intermetallic MnCoNi6 (P4/mmm, No. 123), [001] axis strained uniaxially by -3%
functional: MEAM (force field)
V/N: 11.1 Å³ per atom

BiSb3Se3Te3, 2D slab
functional: DFT-PBEsol
a: 4.139 Å
lattice parameter b: 7.174 Å
average nearest-neighbour interatomic distance: 2.896 Å
vertical distance between the top and bottom atoms: 7.131 Å
shortest bond length from Bi to its first coordination sphere: 2.871 Å
longest center-to-vertex distance in the Bi coordination polyhedron: 3.067 Å

Ta2Mo2SeTe7 (Pm, No. 6), +2.25% biaxial (001) strain at constant perpendicular cell length
functional: rVV10
density of states within about 0.4 eV of the Fermi energy: 0.516 states/eV per atom
strain energy: 11.96 meV atom⁻¹
average in-plane normal stress (+ tensile, − compressive): 3.086 GPa

tantalum tungsten molybdenum nitride TaW3Mo2N6 (P3m1, No. 156), (0001) in-plane biaxial strain of +0.8%
functional: PET-OMat-S (machine-learned potential)
strain energy: 2.206 meV atom⁻¹
average in-plane normal stress (+ tensile, − compressive): 4.179 GPa

MnSTe (P-6m2, No. 187)
functional: DFT-r2SCAN
computed electronic band gap: 0.00 eV

TiHf2NbO8 (Cmmm)
functional: DFT-PBEsol
a: 6.699 Å
lattice parameter b: 6.762 Å
lattice constant c: 6.218 Å
ρ: 7.378 g/cm³
average nearest-neighbour interatomic distance: 2.013 Å
shortest bond length from Hf to its first coordination sphere: 2.045 Å

ZrSiC2 (P6_3mc, No. 186), with the lattice vectors of TiSiC2
functional: DFT-HSE06
computed electronic band gap: 0.96 eV

Ge3HfSn2O9 (P4mm)
functional: DFT-r2SCAN
electron band mass: 0.49 m₀

sodium copper oxide NaCu3O2 (R-3m, No. 166)
functional: DFT-PBEsol
ΔE_f: -0.64 eV/atom

tetragonal PbTiO3 (P4mm), +4.5% uniaxial strain along [110], other dimensions held
functional: DFT-PBEsol
remark: doubtful
low-frequency dielectric constant: 129.9
observed: unstrained PbTiO3 (tetragonal perovskite, P4mm): static permittivity = 200 (298 K)

cadmium manganese chloride CdMnCl4, 2D slab, under an in-plane biaxial strain of +1.2%
functional: DFT-HSE06
computed electronic band gap: 4.65 eV

GeTe, sheet
functional: DFT-HSE06
ionization energy: 4.13 eV

beryllium zinc oxide Be5ZnO6 (Cm, No. 8), (001) in-plane biaxial strain of +2%
functional: HSE06@PBE
computed electronic band gap: 5.90 eV

DyMnZn3 (Cmcm)
functional: DFT-PBE
V/N: 18.4 Å³ per atom

wurtzite InN (P63mc), -1.5% biaxial strain in the (10-10) plane
functional: DFT-PBE
remark: without LO-TO splitting
top zone-centre optical mode: 556 1/cm
observed: InN (F-43m): highest zone-centre phonon = 457 cm⁻¹ (film, Raman scattering)

indium gallium aluminum antimonide InGaAl2Sb4 (Pm, No. 6), [001] axis strained uniaxially by -0.5%
functional: DFT-PBEsol
computed electronic band gap: 0.21 eV